| crystal | space group | case | method | remark | result | measured |
|---|---|---|---|---|---|---|
| hexagonal AlPt2Y | P6_3/mmc | - | HSEsol+SOC | - | calculated band gap 0.00 eV | - |
| orthorhombic Al2Mo | Cmmm | - | HSE | without LO-TO splitting | highest zone-center phonon frequency 424 cm⁻¹ | - |
| orthorhombic ordered Ta1.5Nb1.5Ir | Pmm2 | - | GGA-PBEsol | - | elastic Debye temperature 368.3 K | - |
| rhombohedral COZr2 | R-3m | [0001] axis strained uniaxially by +1% | HSE | - | calculated band gap 0.00 eV | - |
| YSF | Pnma | -2% biaxial strain in the (001) plane | r²SCAN | - | volume 19.9 Å³ per atom | unstrained YSF (P63/mmc): volume 19.88 Å³/atom (diffraction) |
| orthorhombic Ge3Ti2Zn | Amm2 | +2% (100) biaxial strain | PET-OMAD-S (machine-learned potential) | - | lowest optical phonon at the zone centre (negative if imaginary) 77.36 cm⁻¹ | - |
| cubic NSnV3 | Pm-3m | - | LDA | - | lowest optical phonon at the zone centre (negative if imaginary) 179.3 cm⁻¹ | - |
| Ag2AlIn | R3m | - | r²SCAN | - | density of states within about 0.2 eV of the Fermi level 0.286 states/eV per atom; mean Fermi velocity 12.26 10⁵ m/s; Drude plasma energy (mean over directions) 7.731 eV; Drude plasma energy (in the basal plane) 7.994 eV; Drude plasma energy (along c) 7.177 eV; resistivity times mean free path, ρλ (mean over directions) 10.54 10⁻¹⁶ Ω m² | - |
| tetragonal Co2MgMn | P4/mmm | -2.25% (001) biaxial strain | TM | - | density of states within about 0.2 eV of the Fermi level 0.703 states/eV per atom; mean Fermi velocity 2.438 10⁵ m/s; spin polarisation near the Fermi level 53.28 %; largest spin moment on one atom 2.067 μB; energy relative to the unstrained cell 8.001 meV/atom; mean in-plane stress, positive in tension -5.298 GPa | - |
| orthorhombic manganese telluride (MnTe) | Cmc2_1 | +1.2% (100) biaxial strain | optB88-vdW+U+SOC | - | largest spin moment on one atom 4.494 μB; largest orbital moment on one atom, in size 0.018 μB | unstrained MnTe (NiAs type, P63/mmc): ordered moment 5 μB (for Mn) |
| chalcopyrite silver indium telluride | - | +2.25% [110] uniaxial strain, lateral dimensions fixed | r²SCAN | without LO-TO splitting | highest zone-center phonon frequency 159 cm⁻¹ | unstrained AgInTe2 (I-42d): highest zone-centre phonon 168 cm⁻¹ (far-infrared reflectivity) |
| orthorhombic GaIn3P3Sb | Pmm2 | - | r²SCAN+SOC | - | formation energy -0.31 eV per atom | - |